Volume: calculated and measured

Zn2VIO7 (Pc): calculated: r²SCAN 12.96 Å³/atom | measured: 12.99 Å³/atom (293 K, diffraction)
C4H6N8S2 (P21/c): calculated: r2SCAN+rVV10 10.85 Å³/atom | measured: 11.70 Å³/atom (296 K, diffraction)
EuBi2O4Cl (P4/mmm): calculated: r2SCAN+rVV10 16.77 Å³/atom; MACE-MPA-0 (machine-learned potential) 17.83 Å³/atom; r²SCAN 17.09 Å³/atom; PBE 17.67 Å³/atom | measured: 16.82 Å³/atom (diffraction)
Mg2Hg (Pnma): calculated: MACE-MPA-0 (machine-learned potential) 21.59 Å³/atom; PBEsol 20.7 Å³/atom; PBE 21.62 Å³/atom; r2SCAN+rVV10 20.53 Å³/atom; r²SCAN 20.9 Å³/atom; LDA 19.36 Å³/atom | measured: 21.05 Å³/atom (diffraction)
Ba2CaPd3O6 (Fmmm): calculated: r²SCAN 15.73 Å³/atom; r2SCAN+rVV10 15.47 Å³/atom | measured: 15.55 Å³/atom (diffraction)
tetragonal GeS2 (I-42d): calculated: PBEsol 23.37 Å³/atom; r2SCAN+D3(BJ) 23.21 Å³/atom; PET-OMat-S (machine-learned potential) 25.57 Å³/atom; r²SCAN 24.15 Å³/atom; HSE06 24.57 Å³/atom; LDA 21.97 Å³/atom; PBE 25.17 Å³/atom; PET-MAD-S 1.6+D3(BJ) (machine-learned potential) 23.45 Å³/atom | measured: 22.88 Å³/atom (diffraction)
K5Na(S2O6)2Cl2 (P4/mnc): calculated: r²SCAN 17.45 Å³/atom | measured: 17.61 Å³/atom (diffraction)
Tb3Si2S8I (C2/c): calculated: r²SCAN 22.6 Å³/atom; r2SCAN+rVV10 22.28 Å³/atom | measured: 22.37 Å³/atom (diffraction)
KClO4 (F-43m): calculated: PBEsol 17.59 Å³/atom; HSE06 18.07 Å³/atom; SevenNet-0+D3(BJ) (machine-learned potential) 17.49 Å³/atom; PET-OMat-S+D3(BJ) (machine-learned potential) 17.61 Å³/atom; rev-vdW-DF2 17.51 Å³/atom; PBE+D3 17.83 Å³/atom; PBE 18.52 Å³/atom; PET-OMat-S (machine-learned potential) 18.61 Å³/atom | measured: 17.37 Å³/atom (diffraction)
AgFeO2 (R-3m): calculated: PET-OMat-S (machine-learned potential) 11.83 Å³/atom; PBEsol 10.81 Å³/atom | measured: 12.39 Å³/atom (diffraction)
C16H14S2 (P-1): calculated: r2SCAN+rVV10 8.97 Å³/atom | measured: 10.03 Å³/atom (173 K, diffraction)
La3Al15Ti5O37 (Cc): calculated: MACE-MPA-0 (machine-learned potential) 10.72 Å³/atom; PBEsol 10.37 Å³/atom; HSE06 10.37 Å³/atom | measured: 9.93 Å³/atom (293 K, diffraction)